AuCl$_{3}$ (P2$_{1}$/c), P = 8 GPa | B3LYP | calculated band gap 2.5 eV
TbPdAl5 (No. 123) | PBEsol | calculated band gap 0.0 eV
α-Ga$_{4}$GeO$_{8}$ | HSE06 | calculated band gap 4.2 eV
ordered Hf$_{0.5}$Ti$_{0.5}$Te$_{2}$ (C2/m) | HSE06+D3(BJ) | calculated band gap 0.0 eV
Pt$_{4}$Zr$_{3}$P$_{4}$ (I$\bar{4}$2m) | HSE06 | calculated band gap 1.3 eV
Fe$_{3}$CrV$_{4}$ (P4/mmm) | r2SCAN (remark: doubtful) | calculated band gap 0.0 eV
ordered Mg$_{0.8}$Zn$_{0.2}$S (R3m), uniaxial [11$\bar{2}$0] strain of -1.5% | r2SCAN | calculated band gap 3.3 eV
MgInSb (R3m), ε$_{biax}$ = -1.2% in the (0001) plane | HSE06 | calculated band gap 0.0 eV
C$_{3}$H$_{5}$N$_{9}$ (P$\bar{1}$), (001)-plane biaxial strain: +3%, cell clamped out of plane | evGW0@r²SCAN | calculated band gap 7.0 eV
RuSi (Fm-3m) | GW (G0W0 from PBEsol) | calculated band gap 0.0 eV; vs experimental value: RuSi (P213): band gap = 0.26 eV (electrical transport)
triclinic V$_{2}$Mg$_{2}$O$_{7}$, (001)-plane biaxial strain: +3%, cell clamped out of plane | PBEsol | calculated band gap 2.8 eV
PbGeSi (P-3m1), -2.4% biaxial strain in the (0001) plane | mTASK | calculated band gap 0.0 eV